DFT (LDA) predicts that the (0001) surface of VRu3 in P63/mmc (8.4 Å film) (remark: doubtful: it includes the strain energy of another functional's geometry) has a surface energy of 2.68 J/m². DFT (PBEsol) gives the (10-10) surface of Ti2RuAl3 in P63/mmc (4.4 Å film) a surface energy of 1.72 J/m². PBEsol+D3(BJ) gives the (100) surface of K2NiF4-type Ca2SiO4 in I4/mmm (5.3 Å slab) an electron affinity of 1.82 eV. SCAN0 gives Co_Nb in Nb2O5 in C2/m (dopant: Co, 25%) (remark: doubtful: the cells may be in different spin or electronic states, so their differences needn't come from the stated change) a calculated widest gap near the Fermi level of 2.680 eV and a calculated gap between filled and empty levels of 2.680 eV. Experiment gives undoped Nb2O5 (phase not stated) a band gap of 3.48 eV. hybrid DFT (HSE06) gives neutral v_S (6-fold site) in Sr4GeS5 in I4 (supercell of 40 atoms) a calculated widest gap near the Fermi level of 1.701 eV and a calculated gap between filled and empty levels of 1.435 eV. HISS gives the (100) surface of AlBP2 in Pmn2_1 (15.5 Å slab) a calculated smallest direct gap of 2.592 eV. DFT (r2SCAN) gives the (001) surface of Sr2P in Fd-3m (12.5 Å slab) a mean distance to the nearest neighbour of 2.981 Å, a distance between the film's outermost nuclei of 9.579 Å and a shortest distance between two atoms of 2.932 Å. MS1 predicts that the (110) surface of Ir2HfMg in Fm-3m (4.5 Å slab) (remark: doubtful) has a density of states within about 0.2 eV of the Fermi level of 0.390 states/eV per atom. DFT (PBEsol) gives Ru_Pd in L12 Pd3Fe in Pm-3m (site fraction 1/24) (remark: doubtful: the average over energy may be far from the value at the Fermi level itself, and can even change the other way) a density of states within about 0.4 eV of the Fermi level of 1.042 states/eV per atom and a spin polarisation near the Fermi level of -39.70 %. r2SCAN+SOC gives the (11-20) surface of SnAuPdSb in P3m1 (6.3 Å slab) a work function of 4.57 eV. DFT (PBEsol) gives Au_Pt in PtCoFe6 in Pmmm (site fraction 1/4) a substitution energy of 1.02 eV. DFT (r2SCAN) gives the (010) surface of BaTeI in Immm (16.2 Å slab) an ionization energy of 4.92 eV. r2SCAN+rVV10 gives Co3IrTe8 in C2/m a lattice constant a of 11.01 Å, a lattice constant b of 7.600 Å, a lattice constant c of 8.587 Å, a density of 8.367 g/cm³, a mean distance to the nearest neighbour of 2.551 Å and a β of the conventional cell of 129.9 °. BEEF-vdW gives In substituting for Zn (site 2 of 2) in Cd2Zn3S5 in C2 (1 in 9) (remark: doubtful: it includes the strain energy of another functional's geometry) a substitution energy of 1.47 eV. rVV10 gives MnPSe4 in C2/m a lowest optical phonon at the zone centre (negative if imaginary) of 101.4 cm⁻¹. hybrid DFT (HSE06) predicts that neutral In_Sn in SnInAg in P2/m (supercell of 24 atoms) has a density of states within about 0.4 eV of the Fermi level of 0.312 states/eV per atom. DFT (r2SCAN) predicts that neutral v_Sr in SrBaSiO4 in P2_1/m (28-atom simulation cell, with respect to the elemental phases) has a formation energy of 9.21 eV. r2SCAN+rVV10 predicts that I_Se in ordered MoSe0.5Te1.5 in P2/m (site fraction 1/4) has a substitution energy of 1.32 eV. hybrid DFT (HSE06) predicts that Ge_Ga (site 2 of 2) in ordered Ga0.6Al0.4As in I-4m2 (site fraction 1/9) has a calculated widest gap near the Fermi level of 1.446 eV and a calculated gap between filled and empty levels of 0.000 eV. In the lab, Ga0.6Al0.4As (alloy, F-43m) shows a band gap of 1.92 eV (film, 296 K, band-edge photoluminescence peak energy, composition by AES). hybrid DFT (HSE06) gives CuTeSe in P2_13 a calculated band gap of 0.00 eV. When CuTeSe (phase not stated) is measured, the band gap is 0 eV (a metal, no gap). SOGGA predicts that the (10-11) surface of Zn2Ir3 in R-3m (7.1 Å slab) (remark: doubtful: it includes the strain energy of another functional's geometry) has a surface energy of 2.65 J/m². DFT (r2SCAN) gives Ag substituting for Mn (12-fold site) in antiperovskite Mn4N in Pm-3m (1 in 32) a density of states within about 0.4 eV of the Fermi level of 0.721 states/eV per atom, a spin polarisation near the Fermi level of -49.17 %, a net spin moment of the cell of 108.4 μB and a largest spin moment on one atom of 4.022 μB. vdW-DF-C09 gives B1 ZnO a Poisson's ratio (Hill average) of 0.335, a longitudinal speed of sound in a polycrystal of 5.899 km/s, a transverse speed of sound in a polycrystal of 2.942 km/s and an elastic Debye temperature of 462.4 K. When ZnO (P63mc) is measured, the longitudinal speed of sound is 6.33 km/s, the transverse speed of sound is 2.84 km/s (Voigt-Reuss-Hill average of measured elastic constants) and the Debye temperature is 414 K (calorimetric, T→0 limit from published cryogenic heat capacities). When ZnO (zincite, P63mc) is measured, the Poisson's ratio is 0.357 (polycrystal, 298 K, 99% dense, ultrasonic interferometry). optB88-vdW predicts that P_Se (site 1 of 2) in Ir4LaSe8 in R-3m (site fraction 1/16) has a density of states within about 0.4 eV of the Fermi level of 0.326 states/eV per atom.